Crystal & Symmetry & Case & Method & Remark & Result & expt. \\
\hline
Fe7Ge3 & R-3m & - & r2SCAN+rVV10 & - & D$_{calc}$ 8.34 g/cm^3; decomposition energy (negative if stable) 90 meV atom⁻¹; atomisation energy per atom 4.66 eV per atom; N(E$_{F}$) 0.65 per eV per atom & - \\
tetragonal SnGa$_{2}$Te & I$\bar{4}$2d & - & the study of doping limits (r2SCAN, against HSE06's band edges) & - & n-type doping limit (E$_{CBM}$ − E$_{F}$) 0.052 eV; E$_{pin}$(p-type) − E$_{VBM}$ -0.13 eV & - \\
ZnNi$_{7}$B$_{16}$O$_{32}$ & C2, monoclinic & - & r2SCAN+U & - & D$_{calc}$ 4.47 g/cm^3; decomposition energy (negative if stable) 8 meV atom⁻¹ & - \\
monoclinic Ga$_{6}$CoFe$_{5}$ & P2/m & - & DFT (r2SCAN) & - & shear modulus of elasticity 71 GPa; Young modulus 183 GPa & - \\
rhombohedral AlGa$_{3}$SbAs$_{3}$ & R3m & NSP calculation & r2SCAN+rVV10 & - & volume 24 Å^3/atom & - \\
triclinic Ni$_{40}$B$_{16}$S & P1 & NSP calculation & DFT (r2SCAN) & - & formation energy per atom -0.2 eV per atom & - \\
monoclinic La$_{3}$B$_{2}$N$_{3}$ & P2/m & - & a search for surface states (r2SCAN, from the crystal's gap and with no slab) & with no slab calculated & surface band gap (semilocal DFT) 0.00 eV & - \\
BaLa2ZnO5 & I4/mcm & - & r2SCAN0 & - & computed E$_{g}$ (direct) 6.03 eV; computed E$_{g}$^SOC 5.67 eV; D$_{calc}$ 6.81 g/cm^3; decomposition energy (negative if stable) -17 meV atom⁻¹ & optical gap 4.7 eV (roughly, from a Tauc plot for an indirect gap, at an unstated temperature, by diffuse reflectance, on a powder) \\
tetragonal GaBe$_{2}$CuTe$_{4}$ & I$\bar{4}$2m & - & the study of doping limits (r2SCAN+rVV10, against HSE06's band edges) & - & n-type doping limit (E$_{CBM}$ − E$_{F}$) 0.73 eV; E$_{pin}$(p-type) − E$_{VBM}$ -0.02 eV; higher of the two doping limits, each measured into the gap from its band edge 0.73 eV & - \\
orthorhombic Cs$_{10}$AsNS$_{8}$Cl$_{4}$(1 1 0) surface & Imm2 & - & DFT (r2SCAN) & perhaps lowered by a distortion & surface formation energy 0.2 J m-2 & - \\
tetragonal Hf$_{2}$Ba$_{3}$O$_{7}$ & I4/mmm & neutral Hf vacancy, Hf-rich conditions & DFT (r2SCAN) & - & defect formation enthalpy ΔH$_{f}$ 16.1 eV & - \\
monoclinic Sr$_{2}$MgB$_{2}$O$_{6}$ & C2/m & - & r2SCAN+U, at the ground state's structure & - & estimated depth of the Ce³⁺ 5d level below the conduction band edge 1.58 eV & - \\
VOs & Pm-3m & - & DFT (r2SCAN) & - & maximum magnetic moment on an individual atom 0.82 μ_B; magnetisation μ$_{0M}$ 0.31 T; abs((N_↑ − N_↓)/(N_↑ + N_↓)) at E$_{F}$ 65 %; lowest energy among non-FM spin configurations, referenced to FM 41.3 meV per magnetic atom & - \\
monoclinic LaAsO$_{3}$ & P2$_{1}$/c & - & r2SCAN+rVV10 & - & interband spacing to the next-higher band at the electron band edge 0.19 eV; smallest separation ΔE$_{min}$ to the next band for near-edge hole states 0.00 eV; hole effective mass in the lightest direction 1.36 m0; maximum eigenvalue of the hole effective-mass tensor 7.91 m0; depth of the highest opposite-spin valence state below the valence band maximum 0.00 eV; VB1–VB2 splitting at the VBM 0.01 eV & - \\
trigonal Sn$_{6}$PdSr$_{2}$ & P$\bar{3}$m1 & - & DFT (r2SCAN) & - & volume 27 Å^3/atom & - \\
Mg2SnGeN4 & Pmn21 & - & a calculation of effective masses (r2SCAN on HSE06's structure, without spin-orbit coupling) & - & conduction-band density of states effective mass 0.21 m0; hole DOS mass 4.24 m0; direction-averaged hole mass 1.78 m0; smallest vertical gap to the next band up among states near the conduction band edge 1.90 eV; electron effective mass in the lightest direction 0.18 m0; electron effective mass in the heaviest direction 0.24 m0 & - \\
orthorhombic GeS & Pnma & substitutional In impurity at the Ge site & the study of a defect (r2SCAN+rVV10, along one configuration coordinate) & - & defect luminescence FWHM at 300 K 0.26 eV; HR factor of the defect 7.6 & - \\
Ag$_{2}$BeGeSe$_{4}$ & I-42m, tetragonal & - & r2SCAN+rVV10 & - & D$_{calc}$ 5.61 g/cm^3; decomposition energy (negative if stable) 69 meV atom⁻¹; atomisation energy per atom 3.48 eV per atom & - \\
orthorhombic Be$_{15}$PbSe$_{8}$S$_{8}$ & Fmm2 & - & r2SCANh & - & net spin moment 0.0 μB/atom & - \\
tetragonal Nb$_{2}$MgO$_{6}$(1 0 1) surface & P4$_{2}$/mnm & - & DFT (r2SCAN) & - & surface formation energy 1.2 J m-2 & - \\
orthorhombic Rb$_{2}$SiAs$_{2}$ & Ibam & - & r2SCAN+rVV10 & - & formation energy per atom -0.6 eV per atom & - \\
calcite-type InBO$_{3}$ & - & substitutional Mg impurity at the In site & r2SCAN, against HSE06's band edges & - & acceptor energy level E$_{A}$ measured from the top of the valence band 1.21 eV; depth of the deepest CTL from the closest band edge 1.21 eV & - \\
perovskite FeNaF$_{3}$ & - & - & r2SCAN+U (on a learned potential's structures, which DFT didn't relax again where its forces were small, with any size correction from that potential's own relaxations) & - & F vacancy migration barrier along the lowest-energy path 0.278 eV & - \\
monoclinic Al$_{2}$InAu$_{6}$(1 1 1) surface & C2/c & - & DFT (r2SCAN) & - & surface formation energy 0.8 J m-2 & - \\
K3AuSe2 & R-3c & - & r2SCAN+rVV10 & - & volume 34 Å^3/atom & volume 34.49 Å³/atom (diffraction) \\
tetragonal ordered Mg$_{0.2}$Cd$_{0.8}$S & I$\bar{4}$ & - & r2SCAN+rVV10 & - & formation energy per atom -1.0 eV per atom & - \\
hexagonal MnTaSi & P$\bar{6}$2m & - & DFT (r2SCAN) & - & net spin moment 0.0 μB/atom & - \\
β-brass (ZnCu) & Pm$\bar{3}$m & (1 1 0) facet & r2SCAN+rVV10 & - & electron work function 4.9 eV & - \\
ThCu4Al8 & I4/mmm & - & DFT (r2SCAN) & - & D$_{calc}$ 5.83 g/cm^3; decomposition energy (negative if stable) 13 meV atom⁻¹; atomisation energy per atom 4.17 eV per atom; N(E$_{F}$) 0.36 per eV per atom & - \\
Y3GaN2 & P63/mmc & (0001) surface & DFT (r2SCAN) & - & surface formation energy 1.6 J m-2 & - \\
orthorhombic Hf$_{3}$N$_{4}$(0 0 1) surface & Cmcm & - & DFT (r2SCAN) & - & surface formation energy 1.5 J m-2 & - \\
monoclinic Pb$_{3}$SiO$_{5}$ & P2$_{1}$ & - & DFT (r2SCAN) & - & D$_{calc}$ 8.19 g/cm^3; decomposition energy (negative if stable) 5 meV atom⁻¹; atomisation energy per atom 4.90 eV per atom & - \\